Calculated properties

According to PBEsol, trigonal MgZn₇S₆Se₂ (space group No. 156) has a me* of 0.16 mₑ.

At the B1WC level, cubic LiHfRhSi (space group No. 216) shows a calculated electronic band gap of 2.48 eV.

At the LDA level, cubic MgLaScCd (space group No. 216) (+2% axial strain in the [100] direction) shows an average volume per atom of 25.3 Å³/atom.

At the PBEsol level, kesterite Li₂CuPS₄ shows a bulk modulus B of 48 GPa.

According to PET-OMAD-S (machine-learned potential), orthorhombic CsPSSe₂ (space group No. 71) has a bulk modulus B of 8 GPa.

At the GW (G0W0 from HSE06) level, wolframite-type InNbO₄ shows a calculated minimum direct band gap of 5.482 eV.

According to PET-OMat-S (machine-learned potential), rhombohedral CdCN₂ (space group No. 166) (ε_biax = +3% in the (112̄0) plane) has an average volume per atom of 14.1 Å³/atom. Experiment gives unstrained CdCN2 (R-3m) a volume of 13.10 Å³/atom (diffraction).

According to PBEsol, monoclinic Zn₈Sn₃GeO₁₆ (space group No. 8) has an average volume per atom of 11.4 Å³/atom.

According to PBEsol, hexagonal SiO₂ (space group No. 182) (uniaxially strained by +2.4% along [0001], zero transverse strain) (remark: without LO-TO splitting) has a top zone-centre optical mode of 1180 cm⁻¹. Experimentally, unstrained SiO2 (P42/mnm) has a highest zone-centre phonon of 966.2 cm⁻¹ (Raman).

At the PBEsol level, tetragonal ZnIn₂SnN₄ (space group No. 82) (strained +6.75% in shear between [100] and [001]) shows a strain energy per atom of 18.02 meV atom⁻¹ and a σ_shear of 5.960 GPa.

At the r2SCAN level, hexagonal YPd₂Al (space group No. 194) (at 9 GPa) shows a lattice parameter along the a axis of 4.264 Å, a unit-cell edge length c of 8.874 Å, a density of 7.812 g cm⁻³, a mean NN distance of 2.644 Å, a shortest bond length from Y to its first coordination sphere of 2.885 Å and a first-shell Y bond distance (max.) of 2.934 Å. When YPd2Al (P63/mmc) at ambient pressure is measured, a = 4.339, c = 9.105 Å (single crystal, single-crystal X-ray diffraction).

At the rSCAN level, cubic MgHfIrTl (space group No. 216) shows an average volume per atom of 18.0 Å³/atom.